* bismuth telluroiodide (P6_3mc, hexagonal): hybrid DFT (HSE06) calculated widest gap in the density of states around E_F 1.706 eV, calculated HOMO-LUMO energy gap ΔE_HL 1.706 eV; vs experiment: BiTeI (P3m1): band gap = 0.38 eV
* Al2GaN3 (Cm, monoclinic), Sn_Al (site 2 of 4), 1 in 12: DFT-PBEsol calculated widest gap in the density of states around E_F 2.584 eV, calculated HOMO-LUMO energy gap ΔE_HL 0.000 eV; vs experiment: Al2GaN3 (alloy, P63mc): band gap = 4.87 eV (film, optical transmittance and reflectance)
* Al3Ga3As3SbP2 (P31m, trigonal), Zn_Ga, 1 in 9: DFT (r2SCAN) calculated widest gap in the density of states around E_F 1.422 eV, calculated HOMO-LUMO energy gap ΔE_HL 0.000 eV
* defect chalcopyrite HgGa2S4 (I-4): vdW-DF calculated widest gap in the density of states around E_F 1.958 eV, calculated HOMO-LUMO energy gap ΔE_HL 1.958 eV; vs experiment: band gap = 2.79 eV (indirect)
* InAl3B2N6 (P1, triclinic), O_N (site 4 of 6), 16.7% O: DFT-PBEsol calculated widest gap in the density of states around E_F 1.382 eV, calculated HOMO-LUMO energy gap ΔE_HL 0.000 eV
* SiGe (Cm, monoclinic), Ge_Si^{0} (site 4 of 5), 30-atom cell: hybrid DFT (HSE06) calculated widest gap in the density of states around E_F 1.212 eV, calculated HOMO-LUMO energy gap ΔE_HL 1.212 eV; vs experiment: Si0.5Ge0.5 (alloy, amorphous): optical gap = 1.45 eV (film, hydrogenated a-Si,Ge:H, about 50 at.% Ge, glow discharge, Tauc plot)
* Cd3SeTe2 (Imm2, orthorhombic): SCAN calculated widest gap in the density of states around E_F 0.881 eV, calculated HOMO-LUMO energy gap ΔE_HL 0.881 eV
* Al3Ga3PAs5 (P3m1, trigonal), Si_As (site 5 of 5), 1 in 20: DFT (LDA) calculated widest gap in the density of states around E_F 0.816 eV, calculated HOMO-LUMO energy gap ΔE_HL 0.000 eV
* potassium tetrafluoroaurate (I4/mcm, tetragonal), Cl_F, 1 in 16: revPBE calculated widest gap in the density of states around E_F 2.732 eV, calculated HOMO-LUMO energy gap ΔE_HL 1.933 eV
* Li4Cl3Br (C2/m, monoclinic), V_Li^{0} (next to 1 Br and 5 Cl), under +3% of biaxial strain in the (001) plane ({311} on the underlying cubic axes), 32-atom cell: hybrid DFT (HSE06) calculated widest gap in the density of states around E_F 6.581 eV, calculated HOMO-LUMO energy gap ΔE_HL 0.000 eV, net spin magnetization integrated over the cell 1 μ_B, largest local magnetic moment (spin contribution) 0.214 μ_B
* CdI2-type magnesium bromide (P-3m1, trigonal), Se_Br, under -0.5% of biaxial strain in the (0001) plane, 1 in 18: HSE06@PBE calculated widest gap in the density of states around E_F 3.487 eV, calculated HOMO-LUMO energy gap ΔE_HL 1.477 eV, net spin magnetization integrated over the cell 1 μ_B, largest local magnetic moment (spin contribution) 0.323 μ_B; vs experiment: undoped MgBr2 (P-3m1): band gap = 8.2 eV
* LiZnN (F-43m): DFT-PBE calculated widest gap in the density of states around E_F 0.562 eV, calculated HOMO-LUMO energy gap ΔE_HL 0.562 eV; vs experiment: band gap = 1.91 eV (at an unstated temperature)
* BiRbTe2 (P6_3/mmc, hexagonal), Rb_i^{0}, 32-atom cell: revPBE calculated widest gap in the density of states around E_F 1.167 eV, calculated HOMO-LUMO energy gap ΔE_HL 0.000 eV
* SnTiS4 (P-3m1, trigonal): r2SCANh calculated widest gap in the density of states around E_F 1.042 eV, calculated HOMO-LUMO energy gap ΔE_HL 1.042 eV
* Mg2HgSeTe2 (I-4m2), under +2.4% of biaxial strain in the (001) plane (on the ordered crystal's own axes): HSE06@PBE calculated widest gap in the density of states around E_F 1.631 eV, calculated HOMO-LUMO energy gap ΔE_HL 1.631 eV
* ZrHfSi2O8 (I-4m2, tetragonal), Ga_Si (site 2 of 2), 25% Ga: mBJ calculated widest gap in the density of states around E_F 6.099 eV, calculated HOMO-LUMO energy gap ΔE_HL 0.000 eV